Calculated properties

We ran r2SCAN+rVV10 on orthorhombic Hg<sub>2</sub>CdO<sub>3</sub> (Cmcm) and found that its net magnetization is 0.0 μ_B/atom.
We ran r2SCAN on orthorhombic Sc<sub>2</sub>VH<sub>6</sub> (Immm) and found that its maximum atomic magnetic moment μ<sub>max</sub> is 1.27 μ_B, its saturation magnetic polarisation J<sub>s</sub> is 0.00 T, its magnitude of the spin polarisation P at the Fermi energy is 0.0 % and its energetic preference for ferromagnetism over the lowest-lying alternative ordering is -78 meV per magnetic atom.
When orthorhombic Sr<sub>2</sub>CaWO<sub>6</sub> (Imm2) is calculated with r2SCAN, the formation enthalpy is -3.0 eV atom⁻¹.
We ran r2SCAN on orthorhombic Mg<sub>2</sub>Cu (Fddd) and found that its net magnetization is 0.0 μ_B/atom.
We ran PET-OMat, by classical dynamics at 300 K on tetragonal ScNbGe (P4/nmm) (temperature: 1600) and found that its coefficient of linear thermal expansion (CLTE) at 300 K from MD simulations using a universal machine-learning potential is 10.8 ppm/K.
We ran PBE on orthorhombic NaLiWO<sub>4</sub> (Cmcm) and found that its net magnetization is 0.0 μ_B/atom.
When gamma-disodium tetrafluoroberyllate (Pnma) is calculated with r2SCAN+rVV10, the average volume per atom is 12 Å^3/atom. In the lab, it shows a volume of 12.49 Å³/atom (diffraction).
When LiMgRhSi (F-43m) is calculated with r2SCAN, the average volume per atom is 14 Å^3/atom.
When orthorhombic SiAsH (Pna2<sub>1</sub>) is calculated with r2SCAN, the formation enthalpy is 0.1 eV atom⁻¹.
We ran PBE on Sc7Sn2B10 (P-6m2) and found that its bulk modulus B is 141 GPa.
When cotunnite-type calcium dichloride is calculated with HSE06, the theoretical min. direct gap is 6.58 eV. Experiment gives CaCl2 (Pnnm) a band gap of 10.5 eV (single crystal, XPS and quantum yield).
We ran r2SCAN+rVV10 on orthorhombic holmium lithium fluoride (Cmmm) and found that its mass per unit volume is 5.33 g cm⁻³. When LiHoF4 (scheelite, I41/a) is measured, the density is 5.72 g/cm³.